Simulation summary

formula & symmetry & case & functional & remark & result & experimental value \\
\hline
intermetallic Ca2HfNb3Ir4 & C222, no. 21 & - & DFT-PBEsol & - & V/N 20.5 Å³/atom & - \\
intermetallic VMnAl2 & P4/mmm, no. 123 & - & OFR2 & - & total magnetic moment per atom 0.57 Bohr magnetons per atom & - \\
SnSbF5 & P1 & - & rev-vdW-DF2 & doubtful & average electron effective mass 1.41 m₀ & - \\
cubic perovskite SrFeO3 & Pm-3m & +2% biaxial strain in the (001) plane & DFT-PBEsol & - & computed band-gap energy 0.00 eV & SrFeO3 (Pm-3m): band gap 0.0 eV (film, ellipsometry) \\
strontium zirconium titanium oxide Sr2ZrTiO6 & Fm-3m, no. 225 & - & DFT-r2SCAN & - & computed band-gap energy 2.91 eV & - \\
La2Pd4CuGa3 & P-4m2 & - & DFT-PBEsol & - & V/N 18.8 Å³/atom & - \\
GeH4 & I-43m & - & r2SCAN0 & - & strong-absorption onset (α = 10 μm⁻¹) 8.575 eV; reflectance (589 nm) 4.699 %; 589 nm refractive index 1.554; imaginary part of the refractive index at 589 nm 0.000; 193 nm refractive index 1.789; imaginary part of the refractive index at 193 nm 0.000 & - \\
intermetallic K5AuBi2 & R-3m, no. 166 & - & rSCAN & doubtful: it includes the strain energy of another functional's geometry & E_form -0.51 eV per atom & - \\